Crystal & Symmetry & Functional & V/N [A^3/atom] & measured \\
\hline
Bi$_{2}$MnTe$_{4}$ & R-3m & rev-vdW-DF2 & 31.5 & volume = 31.69 Å³/atom (diffraction) \\
AgCsH$_{2}$ & R-3m & GGA-PBEsol & 16.4 & - \\